Within DFT-LDA, cubic Hf3MoC4 (Pm-3m) is found to have a volume of 11 Å³/atom. HfTi2Au (P4/mmm) was studied in PET-OMat-S (machine-learned potential), where its bulk modulus equals 116 GPa. hexagonal Sc2PBi (P63/mmc) (+1.5% biaxial strain in the (11-20) plane) was studied in r2SCAN+SOC, where its volume equals 23 Å³/atom. ZrTi3S7Se (P3m1) was studied in rVV10, where its elastic constant C33 equals 44.98 GPa, its elastic constant C44 equals 11.79 GPa and its Poisson's ratio (Hill average) equals 0.237. Within r2SCAN meta-GGA, trigonal Al6AsN5 (P31m) is found to have a density of 3.567 g/cm³, a mean distance to the nearest neighbour of 1.937 Å, a lattice constant a of 5.637 Å, a lattice constant c of 5.191 Å, a mean distance from N to its 4 nearest neighbours of 1.922 Å and a mean distance from As to its 4 nearest neighbours of 2.360 Å. tetragonal Sc3Zn2Sn (P4/mmm) was studied in vdW-DF2 (remark: doubtful: it includes the strain energy of another functional's geometry), where its formation energy equals -0.4 eV/atom. Within PET-OMAD-S (machine-learned potential), AlVO4 (Cmcm) is found to have an elastic Debye temperature of 725.4 K. As measured, Sc2S3 (Fddd) at ambient pressure has a band gap of 2.8 eV. Within r2SCAN meta-GGA, Sc2S3 (R-3) (at 0.5 GPa) is found to have a computed smallest direct gap of 2.101 eV. CaCu2O3 (Pmmn) was studied in HISS, where its density of states within about 0.4 eV of the Fermi level equals 0.190 states/eV per atom. Within r2SCAN meta-GGA, monoclinic ordered ZnS0.25Se0.75 (Cm) is found to have a volume of 22 Å³/atom. Mg2ZnCdPt2O8 (Imm2) (-0.5% uniaxial strain along [010]) was studied in DD-RSH-CAM, where its computed smallest direct gap equals 3.995 eV. tetragonal Li3GaI4 (I4/mmm) was studied in HLE16, where its mean electronic relative permittivity equals 3.998 and its long-wavelength refractive index (mean over directions) equals 2.000. tetragonal KNaAl2Si2 (P4mm) was studied in PET-OMat-S (machine-learned potential), where its formation energy equals -0.1 eV/atom. Within PET-MAD-S 1.6 (machine-learned potential), orthorhombic ordered In0.5Ga0.5S (Ima2) is found to have a formation energy of -0.7 eV/atom. orthorhombic Rh6Cu3Sn2Si (Immm) was studied in optPBE-vdW, where its formation energy equals -0.4 eV/atom. Within DFT (PBEsol), CuHg2InTe4 (Cm) (+2.4% biaxial strain in the (010) plane) is found to have an energy relative to the unstrained cell of 8.406 meV/atom and a mean in-plane stress, positive in tension of 1.751 GPa. Within CAM-B3LYP, V2MoO8 (Cmm2) (-1% uniaxial strain along [001]) is found to have a computed band gap of 5.1 eV. tetragonal K2CdSnS4 (I-42m) (at 3 GPa) was studied in DFT (PBEsol), where its lowest optical phonon at the zone centre (negative if imaginary) equals 69.48 cm⁻¹, its mean electronic relative permittivity equals 5.589, its long-wavelength refractive index (mean over directions) equals 2.364 and its birefringence (extraordinary less ordinary index) equals 0.315. monoclinic ZnGe (C2/m) was studied in DFT (PBEsol), where its resistivity at 300 K equals 15 μΩ cm. Within HISS, rhombohedral Ba2Mg3In (R-3m) (on the lattice of Ba2Mg3Al) is found to have a computed band gap of 0.0 eV. orthorhombic TaW3N4 (Cmm2) was studied in SevenNet-l3i5 (machine-learned potential), where its lowest optical phonon at the zone centre (negative if imaginary) equals 52.14 cm⁻¹. Within DFT-LDA, SnPbSi2O8 (C2/m) is found to have an electron effective mass of 0.26 m_e. In experiments on In3P2Sb (alloy, F-43m), the highest zone-centre phonon is 295 cm⁻¹ (film, room-temperature Raman scattering). In3P2Sb (P-4m2) was studied in PET-MAD-S 1.6+D3(BJ) (machine-learned potential) (remark: without LO-TO splitting), where its highest zone-center phonon equals 321 cm-1. tetragonal HfTaZn2 (P4/mmm) was studied in HSE12, where its density of states within about 0.2 eV of the Fermi level equals 0.407 states/eV per atom and its mean Fermi velocity equals 6.049 10⁵ m/s. Ba2Ca2P2O (I4/mmm) was studied in MACE-MPA-0 (machine-learned potential), where its formation energy equals -1.7 eV/atom. BaSrSn (F-43m) was studied in DFT (PBEsol), where its formation energy equals -0.6 eV/atom. Within DFT (PBEsol), Sc2AgSn (Fm-3m) (remark: without LO-TO splitting) is found to have a highest zone-center phonon of 212 cm-1. Within DFT-LDA, beta-TiBr3 (P63/mcm) (at 3 GPa) (remark: doubtful: the average over energy may be far from the value at the Fermi level itself, and can even change the other way) is found to have a density of states within about 0.2 eV of the Fermi level of 0.845 states/eV per atom. As measured, Te2As2Se (amorphous) has an optical gap of 0.83 eV (298 K, photon energy where absorption coefficient is about 8 cm-1, optical transmission). rhombohedral Te2As2Se (R-3m) was studied in HSE06+D3, where its computed band gap equals 0.8 eV. Within DFT (PBEsol), orthorhombic Ta2CSi (Pmn21) (remark: without LO-TO splitting) is found to have a highest zone-center phonon of 750 cm-1. Within r2SCAN meta-GGA, cubic Ti3AuN (Pm-3m) (+3% biaxial strain in the (001) plane) is found to have a volume of 14 Å³/atom. AgLa2Y (P4mm) (on the lattice of MgLa2Y) was studied in TPSS, where its density of states within about 0.2 eV of the Fermi level equals 1.496 states/eV per atom and its mean Fermi velocity equals 2.608 10⁵ m/s.